First-principles data

r2SCAN gives Al3CrZr24N32 in I4/mmm an energy width ΔE of the transparent range above the lowest plasmon resonance of 0.12 eV, a width of the spectral range with hyperbolic behavior of 0.00 eV, a metric chroma (C*) of 14, a CIE L* of 39, an a* (+ red, − green) of 5 and a color coordinate b* of -13.

r2SCAN gives La₂SnO₅ in Pnma, No. 62 an average volume per atom of 16.4 Å3/atom.

r2SCAN, with independent particles predicts that TaNbMoSi₆ in P2/m, No. 10 has an extinction coefficient k of the film at 365 nm of 2.61 and a film n at 365 nm of 4.08.

HSE06 predicts that Si₂O₃Br₂ in R3, No. 146 (temperature: 300) has a c-axis κ_l at T = 300 K obtained by solving the BTE at the HSE06 level of 0.83 W/m-K.

r2SCAN predicts that MgC in Fm-3m has an average volume per atom of 12.4 Å3/atom.

Experiment gives BP (F-43m) a formation enthalpy of -0.5984 eV/atom (298 K, fluorine combustion calorimetry). HSE06+D3 gives zinc-blende BP in F-43m, No. 216 a heat of formation of -0.54 eV atom⁻¹.

r2SCANh, of the electrons alone, at long wavelengths gives InGa7N8 in Cm a birefringence δ of 0.032 and an index of refraction of 2.320.

r2SCAN gives alpha-Zn₃V₂O₈ (temperature: 300) a largest principal value of the r2SCAN BTE lattice thermal conductivity tensor at 300 K of 4.01 W/m-K, a r2SCAN-BTE orientationally averaged lattice thermal conductivity at 300 K in the isotopically pure limit of 3.42 W/m-K, a Γ_4ph/Γ_total of heat-carrying phonons at 300 K (r2SCAN, BTE) of 8.5 %, a r2SCAN BTE mean free path Λ_50 at 50% thermal conductivity accumulation at 300 K of 30.4 nm, a lattice thermal conductivity along the a axis at 300 K from the Boltzmann transport equation with r2SCAN of 3.06 W/m-K and a κ_ph(300 K) parallel to b from the Peierls–Boltzmann equation at the r²SCAN level of 3.14 W/m-K.

r2SCAN gives Y₄Ga₂N in I4/mmm, No. 139 a minimum over directions of the phonon-limited resistivity ρ at 300 K (r2SCAN, with SOC correction if any) of 67.89 uOhm cm.

r2SCAN predicts that the (100) surface of TiSnO4 in I-4m2 has a surface energy γ of 0.98 J/m2.

r2SCAN gives PbSc₂S₄ in Pnma, No. 62 a heat of formation of -1.76 eV atom⁻¹.

r2SCAN+rVV10 predicts that Ba₄Pt₃Si₁₆P₄ in P-43n, No. 218 has a magnetic moment per atom of 0.00 μ_B/atom.